Simulation summary

| formula | symmetry | experiment | functional | volume [Å3/atom] |
|---|---|---|---|---|
| MnFeRh14 | P4/mmm | - | r2SCAN meta-GGA | 13.7 |
| Ca2Tc2CP2 | C2/m | - | r2SCAN meta-GGA | 17.7 |
| AlTiTaO6 | P-31c | - | r2SCAN meta-GGA | 10.0 |
| LiAgCaCl4 | Imma | - | r2SCAN meta-GGA | 24.1 |
| MgCdS2 | P3m1 | - | r2SCAN meta-GGA | 24.0 |
| CdThV2O8 | I-4m2 | - | r2SCAN meta-GGA | 14.0 |
| CuNpF6 | I4/m | - | r2SCAN meta-GGA | 17.4 |
| Ba2InSnO6 | Fm-3m | - | r2SCAN meta-GGA | 14.8 |
| MoNi14Cu | P4/mmm | - | r2SCAN meta-GGA | 10.8 |
| Sr2Cu2ThSe5 | C2/m | - | r2SCAN+rVV10 | 24.7 |
| SrMg3Zn3 | P63/m | - | r2SCAN meta-GGA | 22.1 |
| Ba6As3Se | P21/c | - | r2SCAN+rVV10 | 40.3 |
| Pr3Mn2Sb3O14 | R-3m | - | r2SCAN+U | 13.2 |
| Ti3VC2Sb2 | P3m1 | - | r2SCAN meta-GGA | 14.5 |
| Pt9AgIn2 | P4/mmm | - | r2SCAN meta-GGA | 16.0 |
| Zr4PtCu3 | Pmm2 | - | r2SCAN meta-GGA | 18.0 |
| BaTbIO6 | P312 | - | r2SCAN meta-GGA | 17.0 |
| RhIrAs6 | C2/m | - | r2SCAN meta-GGA | 19.2 |
| NaSn2 | C2/m | volume 28.91 Å³/atom (150 K, diffraction) | r2SCAN meta-GGA | 29.6 |
| Sc4AuGa3 | P4/mmm | - | r2SCAN meta-GGA | 18.9 |
| TmBe13 | Fm-3c | - | r2SCAN meta-GGA | 9.3 |
| Sm6NiBr10 | P-1 | - | r2SCAN+rVV10 | 31.8 |
| ScTiAl6 | P4/mmm | - | r2SCAN meta-GGA | 16.2 |
| Zr3BrCl7 | P3m1 | - | r2SCAN+rVV10 | 25.2 |
| AuZr6N4 | Cmcm | - | r2SCAN meta-GGA | 14.6 |
| Sc2SI2 | R-3m | - | r2SCAN+rVV10 | 26.1 |
| In2Nb3F9 | C2/m | - | r2SCAN meta-GGA | 17.6 |
| ScFe2B2 | I4/mmm | - | r2SCAN meta-GGA | 10.4 |
| CsTlPb2Cl6 | Amm2 | - | r2SCAN+rVV10 | 33.7 |
| Rb2CeBr6 | P21/c | - | r2SCAN+rVV10 | 35.6 |
| Cs2NiTe2 | Immm | - | r2SCAN+rVV10 | 36.1 |
| CaMg14Sb | Amm2 | - | r2SCAN meta-GGA | 23.5 |